Simulation summary

Formula  Symmetry  System  Theory  Remark  Result  observed
RuMo  P-6m2  -  GGA-PBE  without LO-TO splitting  highest phonon wavenumber at q = 0 (without LO–TO splitting) 147 cm-1  -
Ni2PI  Cm  (001) plane strained biaxially by +3.6%, remaining dimensions unchanged  PBE+SOC  -  density of states within about 0.2 eV of the Fermi energy 0.748 states/eV per atom  -
MoWS2Se2  Pm  -4.5% isotropic strain within the (001) plane  PBE+D3(BJ)  -  V/N 17.2 Å³/atom  -
In2PAs  P-4m2  -  HSE  doubtful: it includes the strain energy of another functional's geometry  energy difference ΔE with respect to the R3m ordered configuration -1.261 meV atom⁻¹  -
ReMoS4  P-3m1  -  DFT-LDA  -  density of states within about 0.4 eV of the Fermi energy 0.460 states/eV per atom  -
PdRb2C2  P-3m1  -  r²SCAN  -  calculated smallest direct gap 1.674 eV  smallest direct gap 2.77 eV (powder, diffuse reflectance)
SnInAg  Amm2  -  GGA-PBEsol  -  V/N 22.4 Å³/atom  -
wurtzite gallium nitride  P6_3mc  ε_[0001] = -2%, uniaxial  GGA-PBEsol  -  E_strained − E_unstrained 5.000 meV atom⁻¹; stress along the uniaxial loading direction (positive for tension) -6.991 GPa  -
SnTiSe4  P2/m  -2% isotropic strain within the (100) plane  r2SCAN+D3(BJ)  -  V/N 23.9 Å³/atom  -
Ti2ZrHfO8  P422  ε_[110] = -4.5%, uniaxial  GGA-PBEsol  doubtful  hole effective mass (harmonic mean over directions) 3.685 mₑ  -
Al2SeS  -  sheet, same cell size and shape as Ga2SeS  GGA-PBE  doubtful  electron affinity 4.01 eV  -
VAsO5 (vanadyl arsenate)  P-1  +2% isotropic strain within the (001) plane  PBE+D3(BJ)  doubtful  hole effective mass (harmonic mean over directions) 7.228 mₑ  -
HfWCrN3  P3m1  -  PET-OMat-S (machine-learned potential)  not the ground state  single-crystal elastic constant C44 140.7 GPa; highest Γ-point phonon frequency of the simulation cell 573.2 cm-1; polycrystalline Poisson's ratio ν (Hill average) 0.331; polycrystalline longitudinal elastic wave velocity v_l 5.521 km s⁻¹; transverse sound velocity v_t of the polycrystalline aggregate 2.776 km s⁻¹; Debye temperature from elastic constants 427.2 K  -
Al3Rh  P4/mmm  -  PW91  -  density of states within about 0.2 eV of the Fermi energy 0.395 states/eV per atom  -
wurtzite copper(I) bromide  -  -  GGA-PBE  -  V/N 23.5 Å³/atom  volume 23.77 Å³/atom (diffraction)
AlB5P6  Amm2  -  PBE+D3  -  formation energy per atom 0.07 eV per atom  -
Si3Ge2Sn  Imm2  -  GFN1-xTB (tight binding)  -  compression modulus 75 GPa  -
Co3GeSnS2  R-3m  -1.5% isotropic strain within the (0001) plane  GGA-PBEsol  -  V/N 13.7 Å³/atom  -
MgTi11Si8  P4/m  +0.8% biaxial strain in the (001) plane  GGA-PBE  -  relative change in the (001) interplanar spacing -0.805 %  -
GeSi7  P-43m  ε = +2% along [111], all other strain components zero  Tersoff (force field)  without LO-TO splitting  highest phonon wavenumber at q = 0 (without LO–TO splitting) 516 cm-1  -
WHfSe4  -  sheet  GGA-PBE  doubtful  vacuum work function 4.96 eV  -
Sn4Ge3Si3  R3m  -  GGA-PBEsol  -  density of states within about 0.2 eV of the Fermi energy 0.122 states/eV per atom  -
CrAsO4  Pnma  -  PBE+U  -  formation energy per atom -1.95 eV per atom  CrAsO4 (phase not stated): formation enthalpy -1062.1 kJ/mol, or -1.8347 eV/atom (298.15 K)
MnCr3S4  P2/m  -  r²SCAN  not the ground state  density of states within about 0.2 eV of the Fermi energy 0.552 states/eV per atom; near-E_F spin polarization -6.63 %; maximum spin magnetic moment on a single atom 3.690 Bohr magnetons  -
CaCr2B2O7  R-3c  -  r²SCAN  -  maximum spin magnetic moment on a single atom 2.730 Bohr magnetons  -
Ni2NCl  P-4m2  -  revTPSS  doubtful  density of states within about 0.2 eV of the Fermi energy 0.437 states/eV per atom  -
TiNi (nitinol)  P4/nmm  -  GGA-PBEsol  -  V/N 13.1 Å³/atom  TiNi (P21/m): volume 13.68 Å³/atom (diffraction)
ZrSSe  -  sheet, under an in-plane biaxial strain of +0.5%  GGA-PBEsol  doubtful  electron affinity 5.22 eV  -
AlGaIn2S6  P-6m2  -  MS2  -  calculated smallest direct gap 0.613 eV  -
Sn3Si3P8  P-6  pressurized to 1 GPa  GGA-PBEsol  -  cell parameter a 10.09 Å; c lattice constant 3.839 Å; theoretical density 3.375 g/cc; average nearest-neighbor distance 2.325 Å; smallest first-neighbour distance of silicon 2.231 Å; first-shell Si bond distance (max.) 2.297 Å  -
CuCoGe2  Pnnm  -  RPBE  -  V/N 15.0 Å³/atom  -
Al3NiRhIr  P4mm  -  PET-OMat-S (machine-learned potential)  -  compression modulus 190 GPa  -